Simulation summary

With PBE, we obtain for monoclinic Zr$_{4}$V$_{4}$W$_{3}$Re (No. 12) a density of states within about 0.4 eV of the Fermi level of 0.963 states/eV per atom.
Calculations on orthorhombic nickel monogermanide with PBEsol yield a volume of 13 Å³ per atom. Experiment gives it a volume of 13.40 Å³/atom (diffraction).
Calculations on monoclinic PbMg$_{3}$Se$_{2}$Te$_{2}$ (No. 6) with HSE06@PBE yield a theoretical band gap of 2.0 eV.
With PET-OMAD-S+D3(BJ) (machine-learned potential), we obtain for an ultrathin sheet of zirconium disulphide (uniaxial strain of +1.5% parallel to the shortest primitive vector) an energy relative to the unstrained cell of 1.815 meV/atom and a uniaxial stress, positive in tension of 1.026 N/m.